C₆H₈Cl₂N₂Pd [No. 13] was studied in rVV10, where its hole eff. mass (directional harmonic avg.) equals 1.136 m_0.
Sr₂Pd₃ZnGe₄ (strontium palladium zinc germanide) [No. 115] (+0.5% [001] uniaxial strain) was studied in PBEsol, where its average volume per atom equals 19.4 Å³ per atom.
Within PBEsol, YbMnSb₂ (ytterbium manganese antimonide) [No. 129] (↑↓↑↓ spin order) (remark: 4f moments left out) is found to have a net magnetic moment μ of 0.00 Bohr magnetons per atom.
Pb₃S₂Te [No. 15] was studied in optPBE-vdW, where its formation enthalpy equals -0.57 eV/atom.
Within BEEF-vdW, Zn₂CrS₄ (zinc chromium sulfide) [No. 1] (remark: not the ground state; doubtful: it includes the strain energy of another functional's geometry) is found to have an E − E(I-42m ordering) of 72.62 meV atom⁻¹.
intermetallic MnFe₂In [No. 123] was studied in PBEsol+DMFT, where its long-time d-shell moment in the paramagnet (maximum over sites) equals 3.016 Bohr magnetons and its largest unscreened (instantaneous) d-shell local moment equals 3.297 Bohr magnetons.
Within HSE06, Ti₂CrRuN₄ (titanium chromium ruthenium nitride) [No. 187] is found to have an average volume per atom of 9.1 Å³ per atom.
intermetallic W₆NiGa [No. 200] was studied in BEEF-vdW, where its optical reflectivity at a wavelength of 589 nm equals 57.99 %, its index of refraction at 589 nm equals 3.864, its index of refraction at 193 nm equals 1.907 and its absorption index k at 193 nm equals 2.882.
LiCdI₃ (lithium cadmium iodide) [No. 12] (+0.8% [100] uniaxial strain) was studied in HSE06+D3, where its average volume per atom equals 38.2 Å³ per atom.
B2 ZrCu (+1.5% [111] uniaxial strain) was studied in AM05, where its density of electronic states g(E) within roughly 0.2 eV on either side of the Fermi level equals 1.372 states/eV per atom and its mean Fermi speed equals 3.011 10⁵ m/s.
CS2 [P42/mnm] was studied in HLE16 (remark: doubtful), where its hole eff. mass (directional harmonic avg.) equals 1.530 m_0.
FeSi-type AlPt was studied in r2SCAN, where its density of electronic states g(E) within roughly 0.2 eV on either side of the Fermi level equals 0.199 states/eV per atom, its Hill-averaged shear modulus G_H equals 83.35 GPa, its polycrystalline Young's modulus (Hill) equals 220.1 GPa, its single-crystal elastic constant C11 equals 321.5 GPa, its single-crystal elastic constant C12 equals 145.2 GPa and its single-crystal elastic constant C44 equals 80.27 GPa.
Hf₂TaS₄Se₂ [No. 156] was studied in r2SCAN-L, where its density of electronic states g(E) within roughly 0.2 eV on either side of the Fermi level equals 0.365 states/eV per atom.
Within r2SCAN, Sr5Ga5Sn [P-6m2] is found to have a density of electronic states g(E) within roughly 0.4 eV on either side of the Fermi level of 0.332 states/eV per atom.
TiMo₂S₈ (titanium molybdenum sulfide) [No. 164] (with the lattice vectors of ZrMo₂S₈) was studied in LDA (remark: doubtful: the gap is so narrow that the bands may be inverted), where its electron effective mass m* equals 1.89 m_0.
Within r2SCAN, ordered Mg₀.₂₅Hg₀.₇₅S [No. 160] (+1% [1-100] uniaxial strain) is found to have an average volume per atom of 25.3 Å³ per atom.
lanthanum niobate [No. 141] was studied in SCAN, where its electron effective mass m* equals 1.08 m_0.
Within r2SCAN, CdCaPH [No. 186] ((0001) biaxial strain, ε = -2%) is found to have a hole eff. mass (directional harmonic avg.) of 0.523 m_0, a total energy per atom referenced to zero strain of 6.122 meV atom⁻¹ and an average in-plane stress (σ_xx + σ_yy)/2 (tensile > 0) of -2.538 GPa.
Within HSE06, TiCoNiAl [P4/nmm] is found to have a computed bandgap of 0.00 eV.
Within PBEsol, intermetallic Li₂CuIn [No. 216] is found to have a single-crystal elastic constant C44 of 47.36 GPa, a Poisson's ratio (Voigt–Reuss–Hill average) of 0.278, a longitudinal sound velocity v_l (polycrystalline) of 4.187 km/s, a transverse sound velocity v_t of the polycrystalline aggregate of 2.322 km/s and a θ_D from the mean sound velocity of 310.6 K.
Within PET-OMat-S+D3(BJ) (machine-learned potential), ZrSn2S2Se4 [Cm] is found to have an average volume per atom of 24.5 Å³ per atom.
Within WC, intermetallic Pd₅Cu₃ [No. 123] ([100], [001] shear strain component = +0.75%) is found to have a density of electronic states g(E) within roughly 0.2 eV on either side of the Fermi level of 1.147 states/eV per atom.
Experiment gives BaSn2 (P-3m1) a volume of 34.65 Å³/atom (293 K, diffraction). Within r2SCAN+SOC, intermetallic BaSn₂ [No. 191] is found to have an average volume per atom of 36.0 Å³ per atom.
Within r2SCAN+D3(BJ), C₇H₈O₂Te [No. 2] (P = 1 GPa) is found to have a lattice parameter along the a axis of 7.595 Å, a unit-cell parameter b of 7.831 Å, a cell length c of 7.847 Å, a calculated density of 2.360 g cm⁻³, a ⟨d_NN⟩ of 1.201 Å and a min. O–1NN distance of 1.238 Å.
intermetallic Ag₂Zn₃Ga₃ [No. 155] was studied in HSE06, where its average volume per atom equals 16.6 Å³ per atom.
Within r2SCAN, AlGaNSb [No. 26] is found to have a θ_D from the mean sound velocity of 362.9 K.
Within PBEsol+U, YVSe₄ (yttrium vanadium selenide) [No. 88] is found to have a computed bandgap of 0.44 eV.
intermetallic Hf₂ReCo₃ [No. 194] was studied in PET-OMat-S (machine-learned potential) (remark: without LO-TO splitting), where its ω_max(Γ) equals 294 cm^-1.
Within r2SCAN, CaIn₂Sb (calcium indium antimonide) [No. 123] is found to have a density of electronic states g(E) within roughly 0.2 eV on either side of the Fermi level of 0.390 states/eV per atom.
InHg₂AgSe₂S₂ [No. 1] was studied in r2SCAN, where its lattice parameter along the a axis equals 7.294 Å, its unit-cell parameter b equals 7.320 Å, its cell length c equals 8.540 Å, its calculated density equals 6.498 g cm⁻³ and its ⟨d_NN⟩ equals 2.546 Å.
K₂NaTa₃O₉ (potassium sodium tantalum oxide) [No. 164] ((0001) biaxial strain, ε = -1.6%) was studied in PBEsol, where its average volume per atom equals 12.3 Å³ per atom.
intermetallic Zr₂FeIr [No. 123] was studied in MACE-MPA-0 (machine-learned potential), where its compression modulus equals 148 GPa.